Benchmark for two-layer pseudowollastonite (CaSiO3)

Static dielectric constant
- expt.: 6.82 (α, ceramic, at microwave frequency)
- calculated, HSE06: 9.6
- calculated, PBEsol: 10.38
- calculated, r2SCAN0: 8.5
- calculated, r2SCANh: 8.9
- calculated, r2SCAN: 9.1

Thermal expansion at 300 K
- expt.: 11.2 10⁻⁶/K (α, 298 to 973 K)
- expt.: 9.9 10⁻⁶/K (α, 298 to 773 K)
- expt.: 11.18 10⁻⁶/K (α, 298 to 1273 K)
- calculated, r2SCAN, quasi-harmonic to first order: 12.9 10⁻⁶/K
- calculated, r2SCAN: 14 10⁻⁶/K

Bulk modulus
- expt.: 76 GPa (single crystal, single-crystal XRD in diamond anvil cell to 13.6 GPa)
- expt.: 81 GPa (single crystal, single-crystal XRD in diamond anvil cell to 10 GPa)
- calculated, r2SCAN: 89 GPa
- calculated, r2SCAN+rVV10: 93 GPa

Formation energy
- expt.: -377.4 kcal/mol, or -3.273 eV/atom (formation enthalpy, α (pseudowollastonite), 298 K)
- expt.: -1578 kJ/mol, or -3.271 eV/atom (formation enthalpy, α, pseudowollastonite, 298 K)
- expt.: -1630.7 kJ/mol, or -3.3802 eV/atom (formation enthalpy, α, 298 K)
- expt.: -1629.5 kJ/mol, or -3.3778 eV/atom (formation enthalpy, pseudowollastonite, 298 K)
- calculated, r2SCAN+rVV10: -3.303 eV/atom
- calculated, SevenNet-0+D3(BJ) (machine-learned potential): -3.123 eV/atom
- calculated, MACE-MPA-0 (machine-learned potential): -3.173 eV/atom
- calculated, r2SCAN+D3(BJ): -3.3 eV/atom
- calculated, PBEsol: -3.077 eV/atom
- calculated, r2SCAN: -3.26 eV/atom
- calculated, r2SCANh: -3.282 eV/atom
- calculated, r2SCAN0: -3.312 eV/atom
- calculated, SCAN: -3.281 eV/atom
- calculated, HSE06: -3.118 eV/atom